Simulation summary

orthorhombic RhCu₄Al₇ (Cmm2) (P = 16 GPa) was studied in LDA, where its V/N equals 12.4 Å3/atom.
Within r²SCAN-L, cubic Cu₇Sb (Fm3̄m) is found to have a V/N of 13.1 Å3/atom.
As measured, unstrained TaB2 (P6/mmm) has a volume of 8.93 Å³/atom (diffraction). Within GGA-PBEsol, hexagonal TaB₂ (uniaxially strained by -1.5% along [0001]) is found to have a V/N of 9.0 Å3/atom.
In experiments on C5H5NO3 (Pnma) at ambient pressure, the volume is 10.29 Å³/atom (293 K, diffraction). Within rVV10, orthorhombic C₅H₅NO₃ (Pnma) (P = 2 GPa) is found to have a V/N of 8.8 Å3/atom.
Within GGA-PBEsol, Ti₂GaN MAX phase (uniaxially strained by +1.6% along [11̄00]) is found to have a V/N of 12.8 Å3/atom.
Sc2W2BC2 (P1) was studied in HSE03, where its V/N equals 13.3 Å3/atom.
Within HSE06, monoclinic Zn₄S₂SeTe (Pm) ((001) biaxial strain, ε = -2.4%) is found to have a V/N of 22.3 Å3/atom.
In the lab, TiO2 (Pbca) shows a volume of 10.72 Å³/atom (diffraction). brookite (TiO₂) was studied in GGA-PBEsol, where its V/N equals 10.7 Å3/atom.
Measurements on MgSc2S4 (Fd-3m) find a volume of 21.43 Å³/atom (diffraction). Within PET-OMat-S+D3(BJ) (machine-learned potential), MgSc2S4 (R-3m) is found to have a V/N of 23.0 Å3/atom.
trigonal MgZn₂O₃ (P3̄m1) ((0001) biaxial strain, ε = +0.8%) was studied in HSE06, where its V/N equals 9.8 Å3/atom.
Within PET-OMat-S (machine-learned potential), tetragonal TaRhPdZn (I4̄m2) is found to have a V/N of 15.1 Å3/atom.
tetragonal W₃Pd₂ (I4/mmm) ((110) biaxial strain, ε = +3%) was studied in r²SCAN, where its V/N equals 15.4 Å3/atom.
Within r²SCAN, triclinic In₄ZrTe₄ (P1̄) (uniaxially strained by +2% along [001]) is found to have a V/N of 33.1 Å3/atom.
tetragonal Na₂SrSnSe₄ (I4̄2m) was studied in PET-MAD-S 1.6 (machine-learned potential), where its V/N equals 28.9 Å3/atom.
Within SG4, SnPtSe4 (Imma) is found to have a V/N of 24.9 Å3/atom.
Within PET-OMat-S (machine-learned potential), rhombohedral Ir₃Te₄ (R3̄m) ((112̄0) biaxial strain, ε = +0.8%) is found to have a V/N of 24.2 Å3/atom.
trigonal Ge₂Zn₂SeTe₃ (P3m1) was studied in rev-vdW-DF2, where its V/N equals 32.2 Å3/atom.
Within r²SCAN, famatinite-type In₃GaAs₄ (uniaxially strained by -1.5% along [001]) is found to have a V/N of 26.8 Å3/atom.
Within optPBE-vdW, orthorhombic Ge₂Si₃C₇ (Amm2) (P = 1 GPa) is found to have a V/N of 13.7 Å3/atom.
Ba5Sr3Ca2Zn2 (Imm2) was studied in GGA-PBEsol, where its V/N equals 44.4 Å3/atom.
ZrSn2S4Se2 (Cm) (+0.8% uniaxial strain along [010]) was studied in rev-vdW-DF2, where its V/N equals 24.3 Å3/atom.
Within BLYP, tetragonal ZrTi₂N₃ (I4/mmm) (uniaxially strained by -1.5% along [110]) is found to have a V/N of 10.9 Å3/atom.
MnRhNiAl (Pmmm) was studied in r²SCAN, where its V/N equals 12.9 Å3/atom.
Within GGA-PBEsol, LaSnHfAs3 (P21/m) is found to have a V/N of 22.9 Å3/atom.